Ir3TiAl4 in P2/m / r²SCAN / mean distance d_avg of the 12 nearest atoms from the Ti site 2.799 Å
Mg3Pt2In2 in R-3m, on the lattice of Mg3Ni2In2 / r²SCAN / D(E) averaged from about 0.2 eV below to about 0.2 eV above E_F 0.262 states/eV per atom / isotropic shear modulus μ (Hill approximation) 37.44 GPa / modulus of elasticity (Hill average) 103.0 GPa / elastic stiffness constant C11 237.3 GPa / elastic stiffness constant C12 182.0 GPa / elastic stiffness constant C13 68.37 GPa
LiNi2 in Imma / PBEsol+DMFT / largest long-lived d-shell local moment in the paramagnetic state 0.271 μ_B / highest instantaneous on-site magnetic moment of the d electrons 0.997 μ_B / m*/m_band 2.194
Ta3Co4Ge4 in Immm / HSE06 / D(E) averaged from about 0.4 eV below to about 0.4 eV above E_F 0.321 states/eV per atom
Pb2HfSe4 in I4/mmm / HSEsol / calculated minimum direct band gap 0.802 eV
Rh2Zn3Pt3 in C222 / PBEsol (remark: without LO-TO splitting) / highest-frequency Γ mode without LO–TO splitting 223 cm^-1
AlSr2NbO6 in P4/mmm / AM05 (remark: doubtful: it includes the strain energy of another functional's geometry) / E_form -3.07 eV atom⁻¹
Ga2Al4As5P in P3m1 / PBEsol / V/N 22.4 Å^3/atom
Bi2RuTiO6 in R-3m, at 6 GPa / r²SCAN / cell length a 5.390 Å / c-axis length 14.62 Å / mass per unit volume 8.976 g/cm^3 / average nearest-neighbor distance 2.036 Å / shortest Ru nearest-neighbour distance 2.033 Å / maximum first-shell bond length around ruthenium 2.033 Å
AgCd2AlS4 in I-42m / HSE06 / calculated band gap 2.49 eV
CaAgTeI in R-3m / LDA / CBM effective mass 0.26 m_e
Ag2HgSnSTe3 in Cm, +1.6% (010) biaxial strain / evGW@r2SCAN / calculated band gap 0.29 eV
Lu3O in P6_3/mcm, +1.6% (10-10) biaxial strain / HSE06 / D(E) averaged from about 0.2 eV below to about 0.2 eV above E_F 0.616 states/eV per atom / strain energy per atom 4.687 meV per atom / avg. in-plane stress (+ = tension) 2.130 GPa
MgTi3N in Pm-3m / PET-OMat-S (machine-learned potential) / speed of sound (longitudinal, polycrystalline) 7.662 km s⁻¹ / isotropic aggregate V_S 4.312 km s⁻¹ / Debye temperature from elastic wave velocities 582.2 K
Sc5PtAg4 in P4/mmm / PBEsol (remark: doubtful) / D(E) averaged from about 0.2 eV below to about 0.2 eV above E_F 0.860 states/eV per atom
Mg4TaAg5 in P4/mmm / PBEsol / calculated band gap 0.00 eV
Ge4Se3Te in Pm, +0.8% uniaxial strain along [010] / HSE06 / calculated minimum direct band gap 1.185 eV
gamma-glycine (C2H5NO2) in P3_1, at 4 GPa / HSE06+D3 / calculated minimum direct band gap 6.895 eV / m_h* (harmonic average over directions) 3.218 m_e; vs experiment: C2H5NO2 (P31) at ambient pressure: optical gap = 4.86 eV (UV-vis transmission)
CoCr2SnO6 in R3 / SevenNet-0 (machine-learned potential) / bulk modulus B 172 GPa
HfTiC in P4/nmm / RPA@r2SCAN / E_form -0.33 eV atom⁻¹
MoCrGaC in P-3m1 / HSE06 (remark: doubtful: it includes the strain energy of another functional's geometry) / E_form 0.15 eV atom⁻¹
AlB4P5 in R3m / PBEsol / V/N 13.0 Å^3/atom
Co4PtCu in Pmm2 / SevenNet-0 (machine-learned potential) / V/N 11.8 Å^3/atom
Pb3ZrTi2O9 in P4/mmm, at 6 GPa / r²SCAN / m_h* (harmonic average over directions) 0.445 m_e
Na2MnSiSe4 in P-4, +1% (100) biaxial strain / HSE06 / calculated band gap 2.93 eV
Sn2Cd2SeTe3 in I4/mmm / LDA (remark: doubtful: it includes the strain energy of another functional's geometry) / E_form -0.28 eV atom⁻¹
gamma′-NbCo3, -0.8% [001] uniaxial strain / N12 / D(E) averaged from about 0.2 eV below to about 0.2 eV above E_F 0.997 states/eV per atom / mean carrier speed at the Fermi energy 2.595 10⁵ m/s / strain energy per atom 0.453 meV per atom / tension-positive uniaxial stress -2.105 GPa
Hg2Sn2AsSb3 in Cm / PBEsol+D3(BJ) / D(E) averaged from about 0.4 eV below to about 0.4 eV above E_F 0.173 states/eV per atom
lanthanum strontium aluminate (SrLaAlO4) in I4mm / r²SCAN / E_form -3.45 eV atom⁻¹
PbTi2RuO6 in Fm-3m, at 8 GPa / r²SCAN / cell length a 7.690 Å / mass per unit volume 7.303 g/cm^3 / average nearest-neighbor distance 2.082 Å / mean distance d_avg of the 12 nearest atoms from the Ru site 2.719 Å
Cr2GaN in R3m / OFR2 / net magnetic moment μ 1.06 μ_B/atom
Si2CN4 in Aea2, +0.5% [010] uniaxial strain / r2SCAN+rVV10 / CBM effective mass 1.09 m_e